ZnSn2O3 (Cmc21) was studied in r²SCAN, where its calculated Kane energy at the minimum direct band gap equals 0.00 eV.
Within r²SCAN, Ba$_2$Zn$_5$O$_7$ (#36) is found to have a hydrostatic piezoelectric coefficient d$_h$ of 2.0 pC/N, a lowest eigenvalue of the piezoelectric strain tensor d$_{3jk}$ (field along polar axis 3) of -1.8 pC/N, a largest shear piezoelectric strain constant of 5.7 pC/N and a largest squared coupling factor of the thickness-shear mode of 1.0 %.
Within HSE, Cu$_7$AgP$_{16}$ (#1) is found to have a calculated E$_g$ of 1.50 eV.
Within r²SCAN, HfZr2GeO8 (I-42m) is found to have a modulus of rigidity of 70 GPa and a Young's modulus of elasticity of 191 GPa.
K$_2$CuAsS$_4$ (#70) was studied in r²SCAN, where its density ρ equals 2.67 g/cc, its decomposition energy ΔE$_d$ (compound minus competing phases) equals 112 meV per atom and its energy of cohesion equals 3.23 eV atom⁻¹.
MgTaCoB$_6$ (#51) was studied in r²SCAN, where its calculated E$_g$ equals 0.00 eV.
Sr6NiIn2 (P-62m) was studied in r2SCAN, for the best-conducting or the mean polarisation (remark: above a zero of ε1 at 4.27 eV that is too damped to count), where its energy ħω_pl of the lowest plasma resonance (highest-conductivity or mean polarisation) equals 9.62 eV.
LaCuW$_2$O$_8$ (#2) was studied in r2SCAN, at 300 K with vibrations, where its r2SCAN volume at 300 K including vibrational effects equals 13.71 Å3/atom. When LaCuW2O8 (P-1) is measured, the volume is 13.50 Å³/atom (diffraction).